{"compound": "monoclinic ZnFeCdF₆", "space_group": "Cc", "method": "r2SCAN", "net spin moment [μ_B/atom]": 0.45}
{"compound": "trigonal Te", "space_group": "P3121", "experiment": "highest zone-centre phonon 142 cm⁻¹ (Raman)", "method": "LDA", "remark": "without LO-TO splitting", "highest-frequency Γ mode without LO–TO splitting [cm^-1]": 124}
{"compound": "monoclinic GeO₂", "space_group": "C2", "experiment": "GeO2 (rutile, P42/mnm): band gap 4.68 eV", "method": "PBE", "calculated Eg^dir [eV]": 3.681}
{"compound": "rhombohedral FeYCa₃O₆", "space_group": "R3̄c", "method": "PBE+U", "lattice constant a [Å]": 9.429, "unit-cell parameter c [Å]": 11.20}
{"compound": "cubic SnInAu", "space_group": "F4̄3m", "method": "PET-OMat-S (machine-learned potential)", "mean atomic volume [Å³ per atom]": 25.6}
{"compound": "orthorhombic ordered Ge₀.₅Si₀.₅O₂", "space_group": "C222₁", "method": "PBE", "lattice constant a [Å]": 7.164, "b [Å]": 7.171, "unit-cell parameter c [Å]": 7.111, "crystal density [g/cc]": 2.995, "mean distance to the closest neighbouring atom [Å]": 1.667}
{"compound": "monoclinic AlGaIn₂Sb₄", "space_group": "Cm", "method": "r2SCAN", "mean atomic volume [Å³ per atom]": 32.1}
{"compound": "monoclinic AlGa₂ScN₄", "space_group": "Pm", "system": "+1% uniaxial strain parallel to [010]", "method": "PBE", "calculated electronic band gap [eV]": 2.61}
{"compound": "tetragonal Tl₂V₃O₈", "space_group": "P4bm", "method": "PBE+U", "mean atomic volume [Å³ per atom]": 18.0}
{"compound": "hexagonal VWS₄", "space_group": "P6̄m2", "method": "HSE06", "largest local magnetic moment (spin contribution) [Bohr magnetons]": 1.124}
{"compound": "AgHF2", "space_group": "R-3m", "method": "SevenNet-l3i5 (machine-learned potential)", "remark": "without LO-TO splitting", "highest-frequency Γ mode without LO–TO splitting [cm^-1]": 1270}
{"compound": "rhombohedral SbBN₂", "space_group": "R3m", "method": "HSE06", "calculated electronic band gap [eV]": 0.00}
{"compound": "SbNbC₂", "system": "sheet, uniaxial strain of +1.2% in the sheet plane, transverse to the shortest primitive vector", "method": "GLLB-SC", "hole effective mass (harmonic mean over directions) [m₀]": 0.741}
{"compound": "Na2Au2TeSe", "space_group": "P4mm", "system": "at 0.5 GPa", "method": "PBEsol", "lattice constant a [Å]": 4.319, "unit-cell parameter c [Å]": 7.226, "crystal density [g/cc]": 7.963, "mean distance to the closest neighbouring atom [Å]": 2.888, "d_min(Te–first shell) [Å]": 2.849, "maximum distance from Te to its first-shell neighbors [Å]": 3.131}
{"compound": "orthorhombic B₄N₂PAs", "space_group": "Imm2", "method": "PBE+D3(BJ)", "remark": "without LO-TO splitting", "highest-frequency Γ mode without LO–TO splitting [cm^-1]": 1338}
{"compound": "Sn2SSe", "system": "sheet, on the lattice of Ge2SSe", "method": "PBEsol", "electron band mass [m₀]": 1.60}